Calculated properties

* Bi4S2Sb2Se4Te3 [P-1, #2]: HSE06+D3 mean Sb–neighbor distance (6 nearest neighbors) 2.947 Å
* MoTaW5 [Fmm2, #42], vanadium substitutional on W (site 1 of 5), 10% V substitution: r²SCAN electronic DOS in a window of about ±0.4 eV centered on the Fermi energy 0.456 states/eV per atom
* Ag6Au3In2 [C2/m, #12]: r²SCAN calculated Eg 0.00 eV
* Cu2F2SSeSr2 [P4mm, #99], neutral F vacancy defect, 32-atom supercell, referenced to the pure elements: r2SCAN+D3(BJ) (remark: doubtful: it includes the strain energy of another functional's geometry) formation energy E_f 6.88 eV
* D022 Al3Ta, Be substitutional on Al (site 1 of 2), 1 of 27 replaced: r2SCAN+SOC (remark: doubtful: it includes the strain energy of another functional's geometry) energy of substitution 0.53 eV
* Mg5Zn4Al4 [I4/m], (101) surface, 11.3 Å film: GGA-PBEsol electronic DOS in a window of about ±0.2 eV centered on the Fermi energy 0.355 states/eV per atom
* CoNiPd2(11-20) slab [R3m, #160], 5.3 Å thick film: DFT-LDA magnetic moment per atom 0.83 μB/atom
* Cl6Rb2Te [I4/m, #87]: HSE calculated minimum vertical band gap 3.709 eV
* LaPSb5Y5 [Cm, #8]: GGA-PBEsol formation energy from the elements -1.25 eV/atom
* Co3Fe4 [R-3m, #166]: MACE-MPA-0 (machine-learned potential) softest optical mode frequency at q = 0 (negative if unstable) 164.1 cm-1
* AlNZr2 [C2/m, #12]: r²SCAN electronic DOS in a window of about ±0.4 eV centered on the Fermi energy 0.361 states/eV per atom, Voigt–Reuss–Hill shear modulus 85.64 GPa, polycrystalline Young's modulus (Hill) 214.8 GPa, Poisson's ratio (Voigt–Reuss–Hill average) 0.254, isotropic aggregate VP 6.782 km s⁻¹, shear sound speed (polycrystalline) 3.893 km s⁻¹
* Br4Cl2TeTl2(110) slab [C2/m, #12], 11.9 Å thick film: r2SCAN+rVV10 ionization potential (IP) 6.64 eV
* Al8Co3Cu2 [Cmmm, #65], Fe substitutional on Co (8-fold site), 1 of 6 replaced: r²SCAN energy of substitution 1.15 eV
* Mg2Rh2Sr [I4/mmm, #139], Al substitutional on Mg, 1 of 10 replaced: DFT-LDA (remark: doubtful: it includes the strain energy of another functional's geometry) energy of substitution -1.32 eV
* A15 Nb3Pt [Pm-3n, #223], Cr substitutional on Nb, 1 of 24 replaced: HSE energy of substitution 0.57 eV
* C3N6Y2 [P-1, #2], Pd substitutional on Y, 1 of 6 replaced: vdW-DF2 (remark: doubtful: it includes the strain energy of another functional's geometry) energy of substitution 8.98 eV
* cubic BaO3Sn [Pm-3m, #221], Hf substitutional on Sn, 1 of 8 replaced: vdW-DF-cx calculated largest gap near EF 1.600 eV, calculated energy gap between occupied and unoccupied states 1.600 eV [lab value: undoped BaO3Sn (cubic perovskite, Pm-3m): band gap 3.17 eV (single crystal, 5 K, optical absorption)]
* AuInMgTe3 [P1, #1]: HSE calculated Eg 0.69 eV
* TaTi3C4 [Cmmm], neutral C vacancy (next to 2 Ta and 4 Ti), 32-atom cell, from the pure elements: GGA-PBEsol formation energy E_f 0.83 eV
* Mg2MnSe3(100) slab [Imm2, #44], 6.3 Å thick film: PET-OMat-S+D3(BJ) (machine-learned potential) (remark: not the ground state) surface formation energy 0.67 J/m²
* BiKO2 [C2/c, #15], Pb substitutional on Bi, 1 of 8 replaced: vdW-DF-cx (remark: doubtful: it includes the strain energy of another functional's geometry) energy of substitution 1.05 eV
* AsH2MnO5 [C2/c, #15], neutral antisite As on the Mn sublattice, 36 atoms per supercell: r²SCAN (remark: not the ground state) cell spin magnetic moment 12 μB, maximum atom-resolved spin moment 3.436 μB
* KP(100) slab [P212121, #19], 15.0 Å thick film: r²SCAN (remark: doubtful: the gap is so narrow that the bands may be crossed or inverted) calculated Eg 0.06 eV
* AsScSr(100) slab [I4/mmm, #139], 4.4 Å thick film: GGA-PBEsol surface formation energy 0.86 J/m²
* H6LiNa2Rh [Fm-3m, #225]: r²SCAN formation energy from the elements -0.44 eV/atom
* Ag2AlCu3(110) slab [P2/m, #10], 9.4 Å thick film: HSE12 (remark: doubtful: it includes the strain energy of another functional's geometry) surface formation energy 1.16 J/m²
* La3Pd(110) slab [Cmcm, #63], 3.7 Å thick film: GGA-PBEsol electronic DOS in a window of about ±0.4 eV centered on the Fermi energy 2.266 states/eV per atom
* GaIr2Ni5 [Fmmm, #69]: HSE electronic DOS in a window of about ±0.2 eV centered on the Fermi energy 0.737 states/eV per atom
* Ga4NiTi5(110) slab [P4/mmm, #123], 3.9 Å thick film: HSE spin polarisation near the Fermi level 28.94 %, maximum atom-resolved spin moment 0.983 μB
* Co3Ni3Pd2(11-20) slab [R3m, #160], 3.8 Å thick film: r²SCAN electronic DOS in a window of about ±0.2 eV centered on the Fermi energy 0.879 states/eV per atom, maximum atom-resolved spin moment 2.193 μB
* wolframite-type ScNbO4 [P2/c], (110) surface, 7.3 Å film: GAM EA 3.52 eV
* CuLaSrTe3(010) slab [P21/m, #11], 6.6 Å thick film: WC EA 3.29 eV